First-principles data

- SbNbTe4 (space group P-6m2): PBE+D3(BJ) lattice constant a 3.678 Å, lattice constant c 14.15 Å, density 7.264 g/cm³, mean distance to the nearest neighbour 2.914 Å, shortest distance from Nb to its first shell of neighbours 2.798 Å, longest distance from Nb to its first shell of neighbours 2.798 Å
- Ge2Ga2S5 (space group P-3m1): rev-vdW-DF2 volume 19 Å³/atom
- HfZrTi2Si8 (space group Cm), at 2 gigapascals: DFT (PBE) volume 15 Å³/atom
- tantalum (Ta) (space group I4/mmm): MACE-MPA-0 (machine-learned potential) volume 19 Å³/atom; vs experiment: Ta (P-421m): volume = 18.41 Å³/atom (diffraction)
- SnGeS4 (space group P-3m1): DFT (LDA) lowest optical phonon at the zone centre (negative if imaginary) 35.38 cm⁻¹
- pyrochlore yttrium ruthenate: DFT (PBEsol) calculated band gap 0.0 eV
- AlGaAsP (space group Pmm2), +2.4% (010) biaxial strain, out-of-plane dimension fixed: DFT (PBE) hole mass (harmonic mean over directions) 0.184 m_e, energy relative to the unstrained cell 13.04 meV/atom, mean in-plane stress, positive in tension 3.819 GPa
- ScIn2AlO6 (space group R3): DFT (LDA) calculated smallest direct gap 3.013 eV